Simulation summary

Ag₆AsPO₈ (space group R3, #146), -4.5% biaxial strain in the (10-10) plane, other dimensions held / DFT-PBEsol / energy relative to the unstrained cell 32.94 meV/atom / mean in-plane stress, positive in tension -8.820 GPa
barium manganese germanide (BaMn₂Ge₂) (space group I4/mmm, #139), +2% biaxial strain in the (001) plane / DFT (LDA) / calculated band gap 0.00 eV
barium silver manganese sulfide (BaAg₂MnS₄) (space group I222, #23) / PBEsol+DMFT / largest lasting moment of a d shell in the paramagnet 3.308 μB / largest instantaneous moment of a d shell 3.534 μB
Cs2AgBiBr6 (space group Fm-3m), at 1.5 GPa / DFT (LDA) / hole mass (harmonic mean over directions) 0.286 m_e
ZnScAlSe₂Te₂ (space group C2, #5) / PET-MAD-S 1.6 (machine-learned potential) / lowest optical phonon at the zone centre (negative if imaginary) 60.43 cm⁻¹
K2NaGeOF5 (space group I4mm), +0.75% biaxial strain in the (110) plane / DFT-HSE06 / calculated band gap 5.32 eV
CuS₂O₇ (space group P1̄, #2), at 9 GPa / B3PW91 / largest spin moment on one atom 0.794 μB
Sc4MnRu (space group Pmmn), on the lattice of Ti4MnRu / DFT-r2SCAN / mean distance to the nearest neighbour 2.539 Å / mean distance from the Sc site to its first shell of neighbours 2.859 Å
cesium chromium fluoride (Cs₂CrF₄) (space group I4/mmm, #139) / MACE-MPA-0 (machine-learned potential) (remark: not the ground state) / volume 20.8 Å³/atom
spinel Ni₂GeO₄ / vdW-DF2 / largest spin moment on one atom 1.568 μB; vs measured: ordered moment 2.2 μB (cubic, for Ni, 4.2 K)
CH₃GeNO (space group Pnma, #62), at 6 GPa / TASK / hole mass (harmonic mean over directions) 2.346 m_e
SrLiAs (space group P63/mmc) / DFT (LDA) / energy of formation -1.08 eV/atom
Ni6CuGe (space group P-6m2), +2% uniaxial strain along [1-100] / DFT-PBEsol / lattice constant a 5.032 Å / lattice constant c 4.019 Å / density 9.334 g/cm³ / mean distance to the nearest neighbour 2.452 Å / shortest distance from Ge to its first shell of neighbours 2.463 Å / longest distance from Ge to its first shell of neighbours 2.520 Å
Ti₂Fe₂RhPdAl₂ (space group P4̄m2, #115) / DFT-r2SCAN / net moment 0.12 μB/atom
rubidium potassium mercury phosphide (Rb₂K₂HgP₂) (space group R3̄m, #166) / DFT-r2SCAN / bulk modulus 17 GPa
Zr₂GeC (space group P6₃/mmc, #194), on the lattice of Zr2PbC / DFT-PBEsol / density of states within about 0.2 eV of the Fermi level 0.437 states/eV per atom
Ir-Rh-Zn-Al compound IrRhZnAl (space group P4̄3m, #215) / DFT-PBEsol / calculated band gap 0.00 eV
Os₂Sb₂TeS (space group P1̄, #2), -2.4% uniaxial strain along [010] / DFT-HSE06 / calculated smallest direct gap 1.423 eV
Na₂FeC₅N₆H₄O₃ (space group Pnnm, #58), -3% biaxial strain in the (001) plane / DSH / calculated smallest direct gap 6.024 eV; vs measured: unstrained Na2FeC5N6H4O3 (Pnnm): optical gap 2.5 eV (single crystal, along c, 100 K, polarized absorption)
Al₄SnGeTe₂ (space group I4̄, #82), -2.4% uniaxial strain along [110] / DFT-r2SCAN / energy relative to the unstrained cell 4.313 meV/atom / uniaxial stress, positive in tension -2.025 GPa
Sr3PbHf2O9 (space group P-3m1) / DFT-PBEsol / mean electron mass 0.46 m_e
Sr₂TaNO₃ (space group Immm, #71) / GLLB-SC (remark: doubtful) / hole mass (harmonic mean over directions) 0.425 m_e
B₄SbAsP₂ (space group Pm, #6), +4.5% shear strain between [010] and [001] / AM05 (remark: doubtful: the gap is so narrow that the bands may be inverted) / hole mass (harmonic mean over directions) 0.331 m_e
PbSiGe₂ (space group Amm2, #38), on the lattice of SnSiGe2 / DFT-r2SCAN / mean distance to the nearest neighbour 2.453 Å / mean distance from the Pb site to its 4 nearest neighbours 2.649 Å
Sb4N6O (space group Pnnm) / DFT-PBEsol / energy of formation 0.66 eV/atom
PbSnS2 (space group Amm2), -1% biaxial strain in the (001) plane / r2SCAN+rVV10 / volume 24.4 Å³/atom
magnesium lanthanum tantalum oxide (Mg₂LaTaO₆) (space group R3̄, #148), +3% uniaxial strain along [11-20] / r2SCAN+rVV10 / mean electron mass 0.96 m_e
gallium telluride (Ga₂Te₃) (space group I4₁md, #109) / DFT-r2SCAN / energy of formation -0.39 eV/atom; vs measured: Ga2Te3 (α, F-43m): formation enthalpy -239 kJ/mol
PtCo3Al (space group Imm2) / DFT-PBEsol (remark: without LO-TO splitting) / top optical phonon 318 cm-1
V3Re3Sb2 (space group R32) / SevenNet-l3i5 (machine-learned potential) / elastic constant C11 182.5 GPa / elastic constant C12 147.9 GPa / elastic constant C13 166.0 GPa / elastic constant C33 221.2 GPa / elastic constant C44 29.57 GPa
niobium boride (Nb₃B₄) (space group Immm, #71), +0.8% biaxial strain in the (010) plane / DFT-r2SCAN / lattice constant a 3.169 Å / lattice constant b 3.284 Å / lattice constant c 14.21 Å / density 7.232 g/cm³ / mean distance to the nearest neighbour 2.080 Å / shortest distance from Nb to its first shell of neighbours 2.374 Å; vs measured: Nb3B4 (Immm): a = 3.137, b = 3.305, c = 14.82 Å (diffraction, on the paper's own axes); unstrained Nb3B4 (Immm): density 7.32 g/cm³ (X-ray)
titanium tantalum germanide (TiTa₂Ge₂) (space group P4/mbm, #127) / DFT (LDA) (remark: doubtful: it includes the strain energy of another functional's geometry) / energy of formation -0.49 eV/atom